Simulation summary

TlHoF4 (space group Cmcm)
functional: r²SCAN
heat of formation: -3.6 eV atom⁻¹

NbCl (space group P63/m)
functional: r2SCAN+rVV10
heat of formation: -0.9 eV atom⁻¹

LiCaCu2As2 (space group P63/mmc)
functional: GGA-PBE
density: 5.22 g/cc
energy relative to the most stable decomposition products: -7 meV atom⁻¹
atomization energy per atom: 3.35 eV atom⁻¹
Fermi-level density of states: 0.27 per eV per atom

Li4CrSe2Br3 (space group P-3m1)
functional: r2SCAN+rVV10
heat of formation: -1.5 eV atom⁻¹

tetragonal scheelite BiVO4
functional: DD-r2SCANH with spin-orbit coupling
Eg^dir − Eg (DD-r2SCANH): 0.08 eV

Bi2O3 (space group Cmc21)
functional: r2SCAN+rVV10
magnetic moment per atom: 0.0 μB per atom

Sr2CrNbO6 (space group I4/m)
functional: r²SCAN
atomic volume: 12 Å^3/atom

PbB2O3F2 (space group P-3)
functional: HSE
calculated bandgap: 6.5 eV

FeGaO2(OH)2 (space group Fdd2)
functional: a study of an altermagnet's splitting in HSE06 (with r2SCAN+U's k-mesh correction)
remark: from a coarse k-mesh
mean altermagnetic spin-splitting energy calculated with the HSE06 hybrid functional: 0.091 eV

Li7VO4F4 (space group F-43m)
functional: r²SCAN
magnetic moment per atom: 0.0 μB per atom

KNbF6 (space group P-31c), compare: structure
functional: GGA-PBEsol
volume V from the PBE functional revised for solids (PBEsol): 23.51 Å^3/atom
E_form at the PBEsol level: -3.174 eV atom⁻¹
lab value: KNbF6 (P-4c2): volume 16.85 Å³/atom (diffraction)

Ba2Ti2Ta3O9 (space group P4/mmm)
functional: r²SCAN
remark: the magnetic order is undecided
maximum on-site magnetic moment: 0.09 Bohr magnetons
Js: 0.02 T
absolute value of the spin polarization at EF: 8 %
FM stabilisation energy against the most favourable competing order: 0.0 meV per magnetic atom

Mn7O8 (space group Fm-3m), double counting: following, kelvin: 600
functional: PBEsol+DMFT at 600 K
smaller of the magnetic-ion shares of the valence and conduction band edge states in DMFT, taken as 0 when no gap exists or a wide band sets it: 6 %

MgGe(BO3)2 (space group P2/c)
functional: r²SCAN
density: 4.12 g/cc
energy relative to the most stable decomposition products: 50 meV atom⁻¹
atomization energy per atom: 5.93 eV atom⁻¹

LiYB2C6 (space group P-6m2)
functional: r²SCAN
density: 3.17 g/cc
energy relative to the most stable decomposition products: 159 meV atom⁻¹
atomization energy per atom: 6.55 eV atom⁻¹
Fermi-level density of states: 0.15 per eV per atom

Mn2Ga2Se5 (space group P-3m1)
functional: HSE
calculated direct band gap: 1.02 eV

TiPtSi (space group Pnma)
functional: GGA-PBE
atomic volume: 15 Å^3/atom

Cs3AuSn4 (space group Pmmn)
functional: r²SCAN
atomic volume: 44 Å^3/atom

Ca3Al (space group P63/mmc)
functional: r²SCAN
heat of formation: -0.1 eV atom⁻¹

RbGaH2 (space group Pnma)
functional: r²SCAN
magnetic moment per atom: 0.0 μB per atom

Ti2IBr3 (space group Pmn21)
functional: HSE
calculated direct band gap: 2.59 eV

HfCo2Ni3 (space group R3m)
functional: r²SCAN
atomic volume: 12 Å^3/atom

PH2F3 (space group Cm)
functional: r2SCAN+D4
atomic volume: 12 Å^3/atom

Rb3OBr (space group Pm-3m)
functional: r2SCAN+rVV10
density: 3.66 g/cc
energy relative to the most stable decomposition products: 24 meV atom⁻¹
atomization energy per atom: 2.82 eV atom⁻¹

MgHfO3 (space group R3c)
functional: GGA-PBE
calculated bandgap: 5.1 eV

CsGaO2 (space group Fd-3m)
functional: the Bethe-Salpeter equation (on r2SCAN's bands)
BSE binding energy of the lowest singlet exciton: 0.483 eV
first bright exciton energy above S1: 292 meV
total oscillator strength density of the lowest-lying bright exciton: 4.23 per nm³
first bright exciton's oscillator strength in its most strongly absorbed polarisation: 4.2 per nm³

Li6Mn4Sb5 (space group I-4)
functional: GGA-PBE
density: 4.38 g/cc
energy relative to the most stable decomposition products: 135 meV atom⁻¹
atomization energy per atom: 2.80 eV atom⁻¹
Fermi-level density of states: 0.58 per eV per atom

Bi4O5Se (space group C2/m)
functional: GGA-PBEsol
atomic volume: 18 Å^3/atom

Cr2S3 (space group Pnma)
functional: r2SCAN+rVV10
maximum on-site magnetic moment: 2.74 Bohr magnetons
Js: 0.00 T
FM stabilisation energy against the most favourable competing order: -11.6 meV per magnetic atom
lab value: Cr2S3 (β, R-3): ordered moment 1.72 μB (for Cr, 4.2 K, Cr I site)

EuCrN3 (space group Pm-3m)
functional: GGA-PBE
magnetic moment per atom: 1.2 μB per atom

Sc3NiAl5 (space group Imma)
functional: r²SCAN
atomic volume: 17 Å^3/atom

U2V3P (space group P63/mmc)
functional: r²SCAN
atomic volume: 16 Å^3/atom